Simulation summary

| crystal | symmetry | case | theory | remark | result | observed |
|---|---|---|---|---|---|---|
| Sr₂LaTaO₆ | R3̄, No. 148 | - | GGA-PBEsol | - | wavenumber of the lowest-lying optical phonon at the Brillouin zone centre (negative if imaginary) 76.47 cm-1; average high-frequency dielectric constant 4.491; direction-averaged n(0) 2.119; n_e − n_o -0.024 | - |
| orthorhombic CaTiO₃ | Pnma, No. 62 | +0.5% [001] uniaxial strain | GGA-PBEsol | - | longest Ca bond length in the first coordination shell 2.661 Å; mean transverse normal strain -0.138 % | - |
| ordered K₀.₅Na₀.₅GaTe₂ | I422, No. 97 | +1% [110] uniaxial strain | GGA-PBEsol | - | average volume per atom 29.5 Å³ per atom | - |
| MgCdHgSe₃ | P3m1, No. 156 | - | r²SCAN | - | wavenumber of the lowest-lying optical phonon at the Brillouin zone centre (negative if imaginary) 21.43 cm-1 | - |
| ordered In₀.₅Al₀.₅Bi | P4̄m2, No. 115 | +2.4% isotropic strain within the (001) plane | revPBE | - | total energy per atom referenced to zero strain 5.948 meV per atom; ⟨σ_∥⟩ (tension positive) 1.071 GPa | - |
| AlBN2 | P-6m2 | at 4 GPa | PBEsol0 | - | calculated smallest valence-to-conduction band gap at the same k-point 3.905 eV | - |
| In₂AlN₃ | Imm2, No. 44 | - | PET-MAD-S 1.6 (machine-learned potential) | - | average volume per atom 13.7 Å³ per atom | - |
| Li₂LaIn | Fm3̄m, No. 225 | with the lattice vectors of Li₂MgIn | r²SCAN | - | density of states N(E) averaged over approximately E_F ± 0.2 eV 0.189 states/eV per atom; Fermi velocity averaged over the Fermi surface 3.924 10⁵ m/s | - |
| CuS | P4₂/mmc, No. 131 | -1.6% [100] uniaxial strain | WC | - | density of states N(E) averaged over approximately E_F ± 0.2 eV 0.376 states/eV per atom; Fermi velocity averaged over the Fermi surface 6.427 10⁵ m/s | - |
| Li₂La₂Ti₃O₁₀ | I4/mmm, No. 139 | - | PET-OMAD-S (machine-learned potential) | - | average volume per atom 11.4 Å³ per atom | - |
| InAl₂P₃ | P3m1, No. 156 | - | GGA-PBEsol | - | crystal density 3.289 g/cc; average nearest-neighbor distance 2.396 Å; cell length a 3.954 Å; lattice parameter c 19.52 Å; ⟨d_NN⟩ (P site, 4-fold coordination) 2.429 Å | - |
| rutile MgF₂ | - | -3.6% isotropic strain within the (001) plane | HSE06@PBE | - | calculated smallest valence-to-conduction band gap at the same k-point 9.577 eV | unstrained MgF2 (P42/mnm): optical gap 11.8 eV (single crystal, approximate one-photon absorption edge) |
| ordered Ta₀.₅Nb₀.₅P | Pm, No. 6 | - | PET-OMAD-S (machine-learned potential) | - | K_0 164 GPa | - |
| GeBi₂Sb₂Te₇ | P3m1, No. 156 | - | DFT-LDA | doubtful: the gap is so narrow that the bands may be inverted | direction-averaged hole mass m_h (harmonic mean) 0.077 m0 | - |
| CrN | I4/mmm, No. 139 | +1.2% isotropic strain within the (001) plane | PW91 | doubtful | density of states N(E) averaged over approximately E_F ± 0.4 eV 0.539 states/eV per atom | - |
| SnTe | P6₃/mmc, No. 194 | - | PW91 | doubtful: it includes the strain energy of another functional's geometry | formation enthalpy -0.23 eV per atom | SnTe (Fm-3m): formation enthalpy -59.4 kJ/mol |
| TlSe | P6₃/mmc, No. 194 | +1% biaxial strain parallel to (0001), zero out-of-plane strain | PBE+D3 | - | density of states N(E) averaged over approximately E_F ± 0.2 eV 0.543 states/eV per atom; Fermi velocity averaged over the Fermi surface 5.400 10⁵ m/s | - |
| rock-salt AgCl | Fm3̄m, No. 225 | +1.5% isotropic strain within the (110) plane | RPBE | - | average volume per atom 24.3 Å³ per atom | unstrained AgCl (Fm-3m): volume 21.33 Å³/atom (diffraction) |
| HfWMoC₂ | R3m, No. 160 | - | PET-OMat-S (machine-learned potential) | - | K_0 229 GPa | - |
| Ni₂SnBi | P6̄m2, No. 187 | at a pressure of 16 GPa | SevenNet-l3i5 (machine-learned potential) | - | average volume per atom 16.6 Å³ per atom | - |
| InGaS3 | R3c | - | SevenNet-l3i5+D3(BJ) (machine-learned potential) | - | K_0 70 GPa | - |
| AgInS₂ | Aem2, No. 39 | - | SevenNet-l3i5 (machine-learned potential) | - | formation enthalpy -0.40 eV per atom | - |
| Be₁₅Nb₆Mn₈ | Fm3̄m, No. 225 | - | GGA-PBE | - | maximum site-projected spin moment 1.830 μ_B | - |
| ZrGe₂SiO₈ | Pmmm, No. 47 | - | GGA-PBE | - | shear modulus (VRH average) 111.1 GPa; Hill Young's modulus E_H 282.1 GPa | - |